DFT results

## LaZnAl2Si (I4mm, tetragonal)
HSE03 results
DOS within ~0.2 eV of EF: 0.430 states/eV per atom

## Tl4MnSnF12 (R-3m, rhombohedral)
r²SCAN results
net magnetization: 0.2 μB/atom

## hexalithium uranate (R-3m, rhombohedral), +1% biaxial strain in the (0001) plane
TASK results
computed minimum direct band gap: 2.620 eV

## Ti3CoS6 (R-3, rhombohedral)
GFN1-xTB (tight binding) results
remark: doubtful: it relaxed to a cell whose proportions differ from the given one's by over 8%
DOS within ~0.2 eV of EF: 1.899 states/eV per atom

## Fe2Co2Ga (R-3m)
HSE03 results
DOS within ~0.2 eV of EF: 0.363 states/eV per atom
spin polarization ratio near the Fermi energy: -40.68 %
largest atomic spin magnetic moment: 3.048 μ_B

## scheelite-type PbWO4 (I41/a)
PBEsol results
E_f: -1.9 eV per atom
measured: formation enthalpy -1121 kJ/mol, or -1.936 eV/atom (tetragonal)

## sodium hexafluorotantalate (P42/mcm, tetragonal)
r²SCAN results
remark: without LO-TO splitting
top zone-centre optical mode: 692 1/cm

## ditantalum pentoxide (Cmmm, orthorhombic)
LDA results
remark: doubtful: it includes the strain energy of another functional's geometry
E_f: -3.2 eV per atom
measured: Ta2O5 (phase not stated): formation enthalpy -489 kcal/mol (298 K)

## CuGa2PS2 (I-4m2), +1.5% uniaxial strain along [001]
PBEsol results
electron effective mass m*: 0.12 m_e

## selenium disulphide (P63/mmc, hexagonal)
RPA@r²SCAN results
E_f: 0.6 eV per atom

## Ir2AgRu4 (Imm2, orthorhombic)
PBEsol results
average volume per atom: 14 Å³ per atom

## Sc4RuCo (I422), at 4 GPa
HSE06 results
DOS within ~0.2 eV of EF: 0.654 states/eV per atom

## C40 titanium disilicide
r²SCAN results
average volume per atom: 14 Å³ per atom
measured: TiSi2 (Fddd): volume 14.14 Å³/atom (diffraction)

## Al3B5N5As3 (P3m1, trigonal)
r²SCAN results
remark: doubtful
E_f: -0.4 eV per atom

## Na2Ag2GeSn (P-6m2, hexagonal)
r²SCAN results
DOS within ~0.2 eV of EF: 0.387 states/eV per atom

## SrAg2GeS3Se (P2)
mBJ results
computed band gap: 1.3 eV

## HfV2N (P4/nmm, tetragonal)
r²SCAN results
average volume per atom: 13 Å³ per atom

## CoPt7 (Fm-3m, cubic), -2% biaxial strain in the (001) plane
HISS results
DOS within ~0.2 eV of EF: 0.434 states/eV per atom
spin polarization ratio near the Fermi energy: -23.74 %
largest atomic spin magnetic moment: 2.547 μ_B

## KNp2Te6 (Immm, orthorhombic), +1% biaxial strain in the (001) plane
vdW-DF2 results
remark: doubtful: the k-mesh, or the interpolation on it, may be too coarse
largest atomic spin magnetic moment: 3.404 μ_B

## Mn4Ru8SbAs3 (Pm-3m, cubic), -2.25% uniaxial strain along [001]
r²SCAN results
DOS within ~0.4 eV of EF: 0.515 states/eV per atom
spin polarization ratio near the Fermi energy: 88.11 %
largest atomic spin magnetic moment: 3.719 μ_B
energy relative to the unstrained structure: 5.834 meV atom⁻¹
applied uniaxial stress (σ > 0 for tension): -6.026 GPa

## γ-lead tetragermanate, +3.6% uniaxial strain along [100]
HSEsol results
computed minimum direct band gap: 5.256 eV

## Cd2Hg3S4Se (Imm2), on the lattice of Mg2Hg3S4Se
r²SCAN results
computed minimum direct band gap: 0.396 eV

## CsRbBrI (P4/mmm, tetragonal), -3% uniaxial strain along [100], other dimensions held
PBEsol results
energy relative to the unstrained structure: 2.931 meV atom⁻¹
applied uniaxial stress (σ > 0 for tension): -0.582 GPa

## YBO2Se (Cmc21, orthorhombic), -1.2% uniaxial strain along [010]
HSE06 results
computed minimum direct band gap: 3.883 eV
energy relative to the unstrained structure: 0.667 meV atom⁻¹
applied uniaxial stress (σ > 0 for tension): -0.778 GPa